Calculated properties

PBEsol+U gives KCoO₂ [I4̄, #82] a largest spin moment on one atom of 2.800 μB. DFT-PBE predicts that SrBaF₄ [P4/mmm, #123] has a mean electron effective mass of 0.54 electron masses. DFT-PBEsol predicts that Te₂MoO₉ [P3̄m1, #164] (6 GPa) has a calculated smallest direct gap of 1.060 eV. MACE-MPA-0 (machine-learned potential) gives TiIn [R3̄m, #166] a volume of 20 Å³ per atom. MACE-MPA-0 (machine-learned potential) gives B2 AuZn [Pm-3m] a shear modulus (Hill average) of 14.92 GPa, a Young's modulus (Hill average) of 42.98 GPa, an elastic constant C11 of 122.0 GPa, an elastic constant C12 of 118.2 GPa, an elastic constant C44 of 41.15 GPa and a Poisson's ratio (Hill average) of 0.440. In experiments on AuZn (Pm-3m), the C11 is 147.4 GPa (single crystal, experiment), the C12 is 126.3 GPa (single crystal, ultrasonic pulse echo) and the C44 is 54.52 GPa (single crystal, ultrasonic pulse echo). rev-vdW-DF2 gives TaSi₄C₅ [Cm, #8] a calculated band gap of 0.0 eV. DFT-r2SCAN gives Ga₂AlP₂Sb [P3m1, #156] an elastic constant C33 of 156.4 GPa, an elastic constant C44 of 39.44 GPa, a Poisson's ratio (Hill average) of 0.242, a Vickers hardness (empirical estimate) of 6.935 GPa, a longitudinal speed of sound in a polycrystal of 5.665 km/s and a transverse speed of sound in a polycrystal of 3.303 km/s. PET-MAD-S 1.6 (machine-learned potential) gives ZnGePSb [Pmm2, #25] a shear modulus (Hill average) of 30.74 GPa, a Young's modulus (Hill average) of 78.96 GPa, a Poisson's ratio (Hill average) of 0.284, a longitudinal speed of sound in a polycrystal of 4.505 km/s, a transverse speed of sound in a polycrystal of 2.472 km/s and an elastic Debye temperature of 284.5 K.